Task: estimate the DFT-PBEsol result for Sr₂CdTeO₆ (space group C2/m) (constrained to the Sr₂MgTeO₆ lattice).
Answer: average nearest-neighbor distance ⟨dNN⟩ 2.019 Å and average Cd-site bond length (6 nearest neighbors) 2.160 Å

Task: estimate the PET-OMat-S (machine-learned potential) result for CaSi (space group Cmcm) (on the lattice of SrSi).
Answer: minimum optical phonon frequency ω_min at the Γ point (imaginary modes negative) 108.5 cm⁻¹

Task: estimate the DFT-PBEsol result for SnGe₄SiN₈ (space group Pm) (-0.8% uniaxial strain parallel to [100]).
Answer: elastic strain energy 0.427 meV per atom and uniaxial stress (tension positive) -1.238 GPa

Task: estimate the PET-OMat-S (machine-learned potential) result for HgCd₃S₃Se (space group P3m1) (remark: without LO-TO splitting).
Answer: highest optical phonon frequency at Γ 272 cm⁻¹

Q: What does Stillinger-Weber (force field) give for zinc-blende HgSe (space group F-43m)?
A: The V/N is 28.2 Å3/atom.
In experiments on it, the volume is 28.07 Å³/atom (diffraction).

Task: estimate the Vashishta (force field) result for InP (biaxial ε∥ = -1.5%, (001) plane).
Answer: V/N 24.9 Å3/atom
As measured, unstrained InP (F-43m) has a volume of 25.27 Å³/atom (diffraction).

Task: estimate the LAK result for Ta₂VN₃ (space group P-6) (-2.25% biaxial strain parallel to (0001), zero out-of-plane strain) (remark: doubtful).
Answer: near-Fermi-level density of states (DOS, window half-width ≈ 0.2 eV) 0.147 states/eV per atom

Q: What does DFT-PBEsol give for In3GaP4 (space group Cm)?
A: The V/N is 24.0 Å3/atom.

Task: estimate the PBE+D3 result for Sn₂S₃Te (space group C2).
Answer: calculated band gap 1.47 eV

Q: What does RPBE give for K₂AgBiSb₂ (space group P-4m2)?
A: The V/N is 36.8 Å3/atom.

Task: estimate the DFT-PBEsol result for Nb₂TiTaO₈ (space group Cm).
Answer: V/N 12.9 Å3/atom

Q: What does PET-OMat-S+D3(BJ) (machine-learned potential) give for K₂MgFeF₆ (space group C2/m)?
A: The bulk elastic modulus is 58 GPa.

Q: What does DFT-PBEsol give for CuPt-ordered InAlP₂ (space group R3m) (biaxial ε∥ = -3.6%, (0001) plane)?
A: The cell length a is 3.865 Å, the c is 20.10 Å, the mass per unit volume is 3.903 g/cm3, the average nearest-neighbor distance ⟨dNN⟩ is 2.380 Å, the shortest Al–X distance (X in the first shell) is 2.346 Å and the maximum first-shell Al–neighbour separation r_max is 2.365 Å.

Task: estimate the PBE+U result for Eu₂Pd₃P₅ (space group Ibam).
Answer: largest single-site spin moment (m_max) 6.700 μ_B

Task: estimate the HSEsol result for RbCaF3 (space group Pm-3m).
Answer: calculated band gap 8.55 eV
Experiment gives it a band gap of 10.8 eV (perovskite, impurity luminescence excitation spectrum).

Q: What does PET-OMat-S (machine-learned potential) give for In6PAs5 (space group P3m1)?
A: The elastic stiffness constant C44 is 23.40 GPa, the VRH Poisson's ratio is 0.272, the empirically predicted hardness HV is 4.023 GPa, the polycrystalline longitudinal elastic wave velocity vl is 4.044 km s⁻¹, the aggregate shear-wave velocity VS is 2.263 km s⁻¹ and the ΘD (elastic) is 243.8 K.

Task: estimate the revTPSS result for NbWMo₂ (space group P2/m) (biaxial ε∥ = -1%, (001) plane).
Answer: near-Fermi-level density of states (DOS, window half-width ≈ 0.2 eV) 0.457 states/eV per atom, Fermi-surface average of vF 7.438 10⁵ m/s, elastic strain energy 4.509 meV per atom and average in-plane stress (tensile positive) -4.368 GPa

Task: estimate the SevenNet-0 (machine-learned potential) result for Ca3FeN3 (space group P63/m) (-0.5% biaxial strain in the (0001) plane).
Answer: elastic strain energy 0.325 meV per atom and average in-plane stress (tensile positive) -0.680 GPa

Q: What does DFT-PBE give for TbNi₄Si (space group Cmmm) (biaxial ε∥ = -0.5%, (001) plane)?
A: The V/N is 13.6 Å3/atom.

Q: What does DFT (LDA) give for La3NbO7 (space group Cmcm) (+2.4% uniaxial strain along [100], other dimensions held) (remark: doubtful)?
A: The conduction-band effective mass is 1.49 m_0.

Task: estimate the DFT-r2SCAN result for HfTi3N4 (space group C2/m) (+1.5% biaxial strain in the (001) plane).
Answer: V/N 10.3 Å3/atom

Q: What does DFT (LDA) give for CaF2-type CoSi₂ (remark: without LO-TO splitting)?
A: The highest optical phonon frequency at Γ is 355 cm⁻¹.

Q: What does PET-MAD-S 1.6 (machine-learned potential) give for Li₄AgBr₅ (space group I4/mmm)?
A: The V/N is 21.6 Å3/atom.

Q: What does DFT-HSE06 give for cubic KCdF3 (space group Pm-3m)?
A: The calculated minimum vertical band gap is 7.073 eV.